Calculated properties

crystal  space group  system  method  result  experiment
CS$_2$  P4$_2$/mnm  -  v2-sregTM  theoretical lowest direct bandgap 3.219 eV  -
La$_3$Cu$_3$Sb$_4$  I$\bar{4}$3d  at 4 GPa  hybrid DFT (HSE06)  theoretical lowest direct bandgap 0.647 eV; median energy of optical transitions 2.544 eV  -
Ba$_2$ZrO$_4$  I4/mmm  cell parameters taken from Ba$_2$AlO$_4$  hybrid DFT (HSE06)  theoretical lowest direct bandgap 4.949 eV; G$_{VRH}$ 69.41 GPa; polycrystalline Young's modulus (Hill) 188.3 GPa; second-order elastic constant C$_{11}$ 432.6 GPa; second-order elastic constant C$_{12}$ 130.4 GPa; second-order elastic constant C$_{13}$ 128.4 GPa  -
Cs3GaF6  I4/mmm  -  DFT (LDA)  theoretical lowest direct bandgap 5.724 eV  -
CB$_4$Cl$_6$O  R3m  -  SCAN0  theoretical lowest direct bandgap 6.510 eV  -
C$_4$H$_4$N$_8$O$_2$  P2$_1$/c  at 6 GPa  N12-SX  theoretical lowest direct bandgap 3.233 eV  -
K$_3$Na$_2$AuO$_2$Te  P$\bar{4}$m2  (001) biaxial strain, ε$_∥$ = +2%, ε$_⊥$ = 0  HLE17  theoretical lowest direct bandgap 2.720 eV  -
LiAgCrO$_4$  I$\bar{4}$  -  SG4  theoretical lowest direct bandgap 1.653 eV  -
CsGeSbCl6  P312  -  DD-PBE0  theoretical lowest direct bandgap 5.005 eV  -
AgCNS  C2/c  -  evGW0@r²SCAN  theoretical lowest direct bandgap 4.218 eV  -
ZnP$_2$  R3m  cell parameters taken from HgP$_2$  rev-vdW-DF2  theoretical lowest direct bandgap 0.837 eV  unstrained ZnP2 (P41212): smallest direct gap = 2.46 eV (optical spectra)
Mg$_2$TaN$_3$  C2/c  +0.75% axial strain in the [010] direction  DD-RSH-CAM  theoretical lowest direct bandgap 3.889 eV  -
C$_8$H$_{10}$N$_{14}$O$_4$  P$\bar{1}$  +1% (001) biaxial strain  r²SCAN+D3(BJ)  theoretical lowest direct bandgap 2.362 eV  -
SrCuSeF  P4/nmm  +1.5% biaxial strain in the (001) plane  DFT (PBEsol)  theoretical lowest direct bandgap 1.238 eV  SrCuSeF (P4/nmm): optical gap = 2.8 eV (at an unstated temperature, by optical transmission, on a film)
R-Nb$_2$O$_5$  -  -1.2% axial strain in the [001] direction  DFT (LDA)  theoretical lowest direct bandgap 2.433 eV  unstrained Nb2O5 (orthorhombic, Pbam): band gap = 3.5 eV
Hg2Mg3S4Se  R3m  +3% shear strain between [11-20] and [0001]  hybrid DFT (HSE06)  theoretical lowest direct bandgap 1.506 eV  -
ZrSeTe  I212121  -  hybrid DFT (HSE06)  theoretical lowest direct bandgap 2.115 eV; median energy of optical transitions 4.675 eV  -
CsZnBiBr6  P-31c  -  LAK  theoretical lowest direct bandgap 4.099 eV  -
SiS2  C2/m  -  B3LYP  theoretical lowest direct bandgap 2.287 eV  -
Pb3CdSe2Te2  R-3m  -  B3PW91  theoretical lowest direct bandgap 1.594 eV  -
ZnTl$_2$CdF$_6$  P4/mmm  at 3 GPa  RS-DDH  theoretical lowest direct bandgap 6.197 eV  -
CdBiAsO$_5$  P$\bar{1}$  (001) biaxial strain, ε$_∥$ = +3%, ε$_⊥$ = 0  hybrid DFT (HSE06)  theoretical lowest direct bandgap 4.591 eV  -
O₃PbPt  Cmcm, orthorhombic  -  QSGW  theoretical lowest direct bandgap 2.345 eV  -
beta-BeO  -  -0.5% (001) biaxial strain  GW (G₀W₀@PBEsol)  theoretical lowest direct bandgap 10.06 eV  unstrained BeO (wurtzite, P63mc): band gap = 10.6 eV